Ti6AlGe [P4/mmm] / DFT-r2SCAN / V/N: 16.2 Å^3/atom
4H-ZnS [P63mc] / DFT-PBE / V/N: 20.2 Å^3/atom; vs lab value: volume = 19.81 Å³/atom (4-layer polytype, diffraction)
SiO2 [F-43m] / DFT-r2SCAN / V/N: 24.0 Å^3/atom; vs lab value: SiO2 (P3221): volume = 13.03 Å³/atom (diffraction)
Cu2ZnTiS4 [I-4, tetragonal] / DFT-HSE06 / V/N: 19.2 Å^3/atom
Gd5Rh3 [P63/mcm, hexagonal] / DFT-r2SCAN / V/N: 23.8 Å^3/atom
HgSeS2 [C2/c, monoclinic] / DFT-r2SCAN / V/N: 25.6 Å^3/atom
PbVO3 [I41md, tetragonal] / r2SCAN+rVV10 / V/N: 12.9 Å^3/atom; vs lab value: PbVO3 (P4mm): volume = 13.49 Å³/atom (293 K, diffraction)
Pd6As2Se11 [P1, triclinic] / DFT-r2SCAN / V/N: 25.1 Å^3/atom
SrMn2O8 [Fddd] / r2SCAN+U / V/N: 15.1 Å^3/atom
RuReCl6 [Pnnm, orthorhombic] / r2SCAN+rVV10 / V/N: 23.2 Å^3/atom
CeNi2Si2 [I4/mmm, tetragonal] / DFT-PBE / V/N: 15.6 Å^3/atom; vs lab value: volume = 15.60 Å³/atom (diffraction)
KRuP [P213, cubic] / r2SCAN+rVV10 / V/N: 21.6 Å^3/atom
CsFeTiO4 [Cc, monoclinic] / DFT-r2SCAN / V/N: 19.0 Å^3/atom
LiPt2Sn [Fm-3m, cubic] / DFT-r2SCAN / V/N: 15.6 Å^3/atom
Cs2TiTeSe2 [Cmcm, orthorhombic] / HSEsol / V/N: 35.5 Å^3/atom
Ruddlesden–Popper Ba3Zr2O7 / r2SCAN+rVV10 / V/N: 15.9 Å^3/atom
TlAgV2O6 [C2/c, monoclinic] / DFT-r2SCAN / V/N: 15.5 Å^3/atom; vs lab value: volume = 15.63 Å³/atom (diffraction)
KIn3Br4 [R3m, rhombohedral] / r2SCAN+rVV10 / V/N: 32.6 Å^3/atom
MoReN [P-6m2, hexagonal] / DFT-r2SCAN / V/N: 11.7 Å^3/atom
Ca2Au2Pb [P4/mbm, tetragonal] / DFT-PBE / V/N: 25.7 Å^3/atom; vs lab value: volume = 24.72 Å³/atom (293 K, diffraction)
BaAl2 [Fd-3m, cubic] / r2SCAN+rVV10 / V/N: 25.3 Å^3/atom
Ti6Os2Be [I4/mmm, tetragonal] / r2SCAN+rVV10 / V/N: 15.0 Å^3/atom
MnH2 (manganese(II) hydride) [Fm-3m, cubic] / r2SCANh / V/N: 6.9 Å^3/atom
ErPdSb [F-43m, cubic] / r2SCAN+rVV10 / V/N: 22.8 Å^3/atom
Sr2Br3 [R3, rhombohedral] / HSEsol / V/N: 37.0 Å^3/atom
calcium ferrite-type LiFeTiO4 / r2SCAN+U / V/N: 10.1 Å^3/atom
BeSiO3 [C2/c, monoclinic] / DFT-r2SCAN / V/N: 9.9 Å^3/atom
CaB2O4 (calcium metaborate) [C2/c, monoclinic] / DFT-r2SCAN / V/N: 11.0 Å^3/atom; vs lab value: CaB2O4 (Pccn): volume = 10.35 Å³/atom (diffraction)
YNi4Sn [F-43m] / DFT-r2SCAN / V/N: 14.3 Å^3/atom
cubic strontium titanium trioxide / DFT-PBE / V/N: 12.2 Å^3/atom; vs lab value: volume = 11.85 Å³/atom (diffraction)
BaLaCuS3 [Cmcm] / DFT-PBE / V/N: 25.4 Å^3/atom
NaLaS2 [R3m] / r2SCAN+rVV10 / V/N: 26.1 Å^3/atom